formula	symmetry	system	measured	functional	remark	result
AlGa2P2Sb	Imm2, No. 44	neutral vacancy on the gallium sublattice (VGa) (next to 4 P), 30-atom supercell at -2.25% (001) epitaxial strain ({001} in tetragonal indexing), pure-element chemical potentials	-	DFT-PBEsol	-	formation energy 3.10 eV
(11-20) ordered Ga0.5Al0.5N surface	P3m1, No. 156	9.4 Å thick	-	PET-MAD-S 1.6 (machine-learned potential)	-	surface energy 2.18 J/m²
NbTaTiHfB8	Pmmm, No. 47	-	-	DFT-PBEsol	-	density 8.945 g/cm³; mean distance to the nearest neighbour 1.985 Å; lattice constant a 3.082 Å; lattice constant b 5.342 Å; lattice constant c 6.615 Å; mean distance from Ti to its 12 nearest neighbours 2.418 Å
scandium indium gallium oxide ScInGa2O6	R3, No. 146	-	-	WC	-	volume 11.0 Å³ per atom
Ga2Al7P3As6	Cm, No. 8	-	-	DFT (r2SCAN)	doubtful: it includes the strain energy of another functional's geometry	energy of mixing from Ga3PAs2 and Al3PAs2 in the P3m1 structure 4.393 meV/atom
ordered In0.5Al1.5O3	R3, No. 146	zirconium-on-aluminum substitution (ZrAl) (site 1 of 3), 1-in-12 replacement	-	DFT (LDA)	doubtful	net spin moment of the cell 0.000 μB; largest spin moment on one atom 0.000 μB
(0 0 1) pyrite FeS2 surface	-	8.0 Å thick	-	DFT-PBE	doubtful: it includes the strain energy of another functional's geometry	surface energy 1.28 J/m²
MgCd2Zn2Te5	R3m	-	-	DFT (r2SCAN)	-	volume 32.3 Å³ per atom
TiSiC2	P63mc	(10-10) surface, 14.0 Å film	-	DFT-PBEsol	-	electron affinity 4.37 eV
SiGeN2O	P21	In substituting for Ge, 1 in 6	-	DFT-PBEsol	doubtful: it includes the strain energy of another functional's geometry	substitution energy 2.59 eV
ordered Ge0.75Si0.25O2	C2/m, No. 12	neutral vacancy on the silicon sublattice (VSi), 48-atom host supercell	-	DFT (r2SCAN)	-	mean outward shift of the defect site's first shell of neighbours 0.130 Å; largest shift of a host atom 0.171 Å
barium strontium copper oxide BaSrCuO3	Imm2, No. 44	(0 1 0) slab, 6.0 Å thick	-	DFT (LDA)	-	density of states within about 0.2 eV of the Fermi level 0.321 states/eV per atom
(1 0 0) O'3-NiNaO2 surface	C2/m, No. 12	5.0 Å thick	-	DFT-PBEsol	-	surface energy 0.82 J/m²
AuCu4Al5	Cm	(010) surface, 8.2 Å film	-	DFT-PBEsol	-	surface energy 1.36 J/m²
ordered GaTe0.5Se0.5	P3m1, No. 156	antimony-on-selenium substitution (SbSe) (site 3 of 4), 1-in-12 replacement	-	PBE+D3(BJ)	doubtful	net spin moment of the cell 0.118 μB; largest spin moment on one atom 0.019 μB
hafnium niobium selenide HfNbSe4	P2/m, No. 10	2D slab, 2 monolayers	-	PBE+D3(BJ)	-	work function 5.00 eV
niobium vanadium oxide NbVO4	I4_1md, No. 109	neutral vacancy on the oxygen sublattice (v(O)) (next to 1 Nb and 2 V), 36-atom supercell, referenced to the pure elements	-	DFT-PBEsol	-	formation energy 5.34 eV
(11-20) AlB2-type MgB2 surface	P6/mmm, No. 191	7.6 Å thick	-	DFT (LDA)	-	mean distance to the nearest neighbour 1.904 Å; distance between the film's outermost nuclei 6.273 Å; shortest distance between two atoms 1.568 Å
(11-20) ordered In0.5Al0.5N surface	R3m, No. 160	5.0 Å thick	-	DFT (r2SCAN)	-	mean distance to the nearest neighbour 1.891 Å; distance between the film's outermost nuclei 3.609 Å; shortest distance between two atoms 1.800 Å
cobalt platinum silicide CoPtSi4	R-3m, No. 166	(11-20) slab, 7.8 Å thick	-	DFT-PBE	-	surface energy 1.35 J/m²
ordered Al0.75In0.25Sb	P-43m, No. 215	arsenic-on-antimony substitution (AsSb), 1-in-16 replacement	-	hybrid DFT (HSE06)	-	calculated widest gap near the Fermi level 1.589 eV; calculated gap between filled and empty levels 1.589 eV
MoRu7	Cmm2	W substituting for Mo, 1 in 4	-	MACE-MPA-0 (machine-learned potential)	-	substitution energy -0.03 eV
2H-WTe2	P63/mmc	sheet, 1 layer	-	r2SCAN+rVV10	-	ionization energy 4.85 eV
barium nickel sulfide BaNiS2	P4/nmm, No. 129	-	volume = 21.82 Å³/atom (diffraction)	DFT-PBE	-	volume 21.8 Å³ per atom